Simulation summary

[DFT-PBEsol] ErAgIn in P-62m: volume per atom = 23.1 Å^3/atom
[DFT-r2SCAN] rhombohedral ZnCd4S3Se2 in R3m, rhombohedral: volume per atom = 25.6 Å^3/atom
[DFT-PBEsol] monoclinic Cs2H2Te in C2/c, monoclinic, (010) in-plane biaxial strain of +2%: volume per atom = 34.1 Å^3/atom
[DFT-HSE06] rutile tin dioxide in P42/mnm, tetragonal, (100) in-plane biaxial strain of -1.5%: volume per atom = 11.9 Å^3/atom; vs expt.: unstrained SnO2 (P42/mnm): volume 11.91 Å³/atom (diffraction)
[r2SCAN+D3(BJ)] trigonal InB7P6As2 in P3m1, trigonal, (0001) in-plane biaxial strain of +1.6%: volume per atom = 14.0 Å^3/atom
[DFT (LDA)] Ga2STe2 in Imm2: volume per atom = 26.8 Å^3/atom
[PET-MAD-S 1.6 (machine-learned potential)] Hf2Zr2Pt3Au in P1: volume per atom = 19.3 Å^3/atom
[GFN1-xTB (tight binding)] 3R-niobium disulfide (remark: doubtful: it relaxed to a cell whose proportions differ from the given one's by over 8%): volume per atom = 15.9 Å^3/atom
[HSE12] trigonal Mg3Pd4Ga2 in P-3m1, trigonal, (0001) in-plane biaxial strain of +2.4%: volume per atom = 16.0 Å^3/atom
[DFT-PBEsol] orthorhombic Pb2MgSbBi in Cmc21, orthorhombic: volume per atom = 30.3 Å^3/atom
[SevenNet-0 (machine-learned potential)] tetragonal Sr2ZrPbO6 in I4/m, tetragonal: volume per atom = 14.9 Å^3/atom
[OFR2] Au4Ag4Ge in I4/mmm: volume per atom = 17.0 Å^3/atom
[DFT-r2SCAN] monoclinic Mg2Cd2S2TeSe in Pm, monoclinic: volume per atom = 27.2 Å^3/atom
[PET-OMat-S (machine-learned potential)] trigonal CoPt2Ni9 in P-3m1, trigonal: volume per atom = 11.7 Å^3/atom
[DFT-r2SCAN] tetragonal HfTa4N4 in I4/m, tetragonal: volume per atom = 11.8 Å^3/atom
[DFT-PBEsol] tetragonal RuRh2Al3 in P4/mmm, tetragonal: volume per atom = 13.1 Å^3/atom
[DFT-PBEsol] monoclinic Zr3Nb5Si8 in Pm, monoclinic: volume per atom = 15.9 Å^3/atom
[PET-OMAD-S (machine-learned potential)] In2S3 in R-3c, -1% uniaxial strain along [11-20]: volume per atom = 21.9 Å^3/atom; vs expt.: unstrained In2S3 (R-3c): volume 21.83 Å³/atom (diffraction)
[DFT (LDA)] Li2TeCl6 in P-31m, P-31m order with 67% unlike pairs: volume per atom = 21.0 Å^3/atom
[vdW-DF-cx] cubic Ta3Hg in Pm-3n, cubic: volume per atom = 18.0 Å^3/atom
[DFT (LDA)] orthorhombic ordered Si0.5Ge0.5 in Pmma, orthorhombic: volume per atom = 21.2 Å^3/atom
[SevenNet-0 (machine-learned potential)] tetragonal V3Cr5 in P4/mmm, tetragonal, (110) in-plane biaxial strain of -1%: volume per atom = 12.1 Å^3/atom
[DFT-r2SCAN] orthorhombic LiAlZr2O6 in Pmm2, orthorhombic: volume per atom = 12.8 Å^3/atom
[SevenNet-l3i5 (machine-learned potential)] tetragonal SrAl2SnO6 in P4/mmm, tetragonal: volume per atom = 10.7 Å^3/atom
[DFT-PBEsol] tetragonal Sc6In2ON in P4/mmm, tetragonal: volume per atom = 17.1 Å^3/atom
[DFT-PBEsol] orthorhombic ordered ZrTe0.5Se0.5 in Amm2, orthorhombic: volume per atom = 21.2 Å^3/atom
[DFT-r2SCAN] rhombohedral Be2IrZnO6 in R-3, rhombohedral: volume per atom = 9.5 Å^3/atom
[DFT-r2SCAN] orthorhombic MnFe3PtNi in Pmm2, orthorhombic (remark: doubtful): volume per atom = 12.9 Å^3/atom
[DFT-PBEsol] Hg2TlAlCl4 in Cm: volume per atom = 30.5 Å^3/atom
[DFT-PBEsol] cubic Ag3Cd in Pm-3m, cubic: volume per atom = 17.4 Å^3/atom
[MS2] cubic strontium metasilicate in Pm-3m, cubic: volume per atom = 9.9 Å^3/atom; vs expt.: SrSiO3 (C2/c): volume 14.92 Å³/atom (293 K, diffraction)
[SevenNet-0 (machine-learned potential)] trigonal Mn2Rh3Ge in P-3m1, trigonal, external pressure of 9 GPa: volume per atom = 13.4 Å^3/atom